First-principles data

compound & symmetry & system & functional & remark & result & measured \\
\hline
Y2ScSb3 & No. 71 & - & DFT (PBE) & - & mean atomic volume 28 Å³/atom & - \\
ordered Hg0.5Zn0.5Te (11-20) & No. 160 & t_film = 6.7 Å & DFT (PBEsol) & - & surface energy γ 0.2 J/m² & - \\
NaCl-type tin(II) telluride (001) & - & t_film = 12.8 Å & DFT (PBE) & - & average distance from each atom to its closest neighbor 2.986 angstrom; vertical distance between the film's topmost and bottommost nuclei 9.714 angstrom; shortest nearest-neighbor distance 2.972 angstrom & - \\
ScAlO3 perovskite & Pnma & (001) surface, 9.9 Å film & MS2 & doubtful: it includes the strain energy of another functional's geometry & surface energy γ 1.9 J/m² & - \\
AuIn4 (100) & No. 12 & t_film = 9.2 Å & DFT (PBEsol) & - & average distance from each atom to its closest neighbor 2.854 angstrom; vertical distance between the film's topmost and bottommost nuclei 8.078 angstrom; shortest nearest-neighbor distance 2.742 angstrom & - \\
ordered Rb0.5Na0.5F & No. 123 & - & DFT (r2SCAN) & doubtful & direction-averaged hole mass m_h (harmonic mean) 1.983 m_0 & - \\
SnGeSiN4 & P21/m & (010) surface, 6.3 Å film & r²SCAN+D3(BJ) & - & calculated direct band gap 1.014 eV & - \\
Mg5SSe3Te & Imm2 & (100) surface, 4.3 Å film & TPSS & - & electron affinity 3.0 eV & - \\
wurtzite SiGe & P63mc & (11-20) surface, 11.9 Å film, hydrogen-capped & DFT (r2SCAN) & - & ionization potential 4.7 eV & - \\
Tl2WCl6 (110) & No. 225 & t_film = 7.1 Å & DFT (PBEsol) & - & N(E) within ~0.2 eV of E_F 1.253 states/eV per atom & - \\
delafossite copper gallium oxide & No. 166 & neutral Ga vacancy defect, 28-atom supercell, elemental reference states & DFT (PBEsol) & - & formation enthalpy 6.2 eV & - \\
ordered Al0.75Ga0.25P & No. 215 & neutral P self-interstitial, 32-atom supercell, elemental reference states & PET-OMat-S (machine-learned potential) & - & formation enthalpy 3.2 eV & - \\
hexagonal lanthana (0001) & No. 164 & t_film = 18.6 Å & SevenNet-0 (machine-learned potential) & - & surface energy γ 0.7 J/m² & - \\
ordered Sb2Se2.5S0.5 & No. 31 & two-dimensional crystal, 2-layer-thick film & PBE+D3(BJ) & - & average distance from each atom to its closest neighbor 2.641 angstrom; z_max − z_min of the atomic positions 11.35 angstrom; average interlayer distance d 6.016 angstrom & - \\
ordered ZrPtSi0.5Ge1.5 & No. 25 & - & MACE-MPA-0 (machine-learned potential) & - & bulk modulus 130 GPa & - \\
TiMoS2Se2 & No. 187 & substitutional In impurity at the Ti site, 1 of 4 replaced & PBE+D3(BJ) & - & substitution energy 3.8 eV & - \\
CdI2-type iron(II) iodide & - & - & rev-vdW-DF2 & - & N(E) within ~0.4 eV of E_F 1.032 states/eV per atom; largest local spin magnetic moment μ_spin 3.339 μB & ordered moment = 3.7 μB (for Fe) \\
Cs4RbCa2As3 & No. 139 & - & PET-MAD-S 1.6+D3(BJ) (machine-learned potential) & - & stiffness matrix element C44 10.14 GPa; highest phonon frequency at q = 0 for the cell used in the calculation 192.4 cm⁻¹; mixing energy relative to Rb5Ca2As3 and Cs5Ca2As3 in the I4/mmm structure 7.292 meV/atom; isotropic Poisson ratio (VRH) 0.247; polycrystalline longitudinal sound velocity 3.096 km s⁻¹; transverse wave speed c_T in a polycrystalline solid 1.794 km s⁻¹ & - \\
Mo2S3Se & Pm & sheet, 1 layer & LDA+SOC & doubtful & ionization potential 5.8 eV & - \\
NaAgCo2O4 (010) & No. 12 & t_film = 4.3 Å & DFT (PBE) & - & vacuum work function 3.9 eV & - \\
TiNbO4 (100) & No. 44 & t_film = 5.9 Å & DFT (PBEsol) & - & surface energy γ 0.4 J/m² & - \\
Hf3S5Te & R3 & sheet, 1 layer & PBE+D3(BJ) & - & calculated direct band gap 1.384 eV & - \\
ZrS2 & - & sheet & DFT (PBEsol) & - & electron affinity 5.4 eV & - \\
Pb3Se2Te & P21/m & (010) surface, 6.6 Å film & hybrid DFT (HSE06) & - & electron affinity 3.9 eV & - \\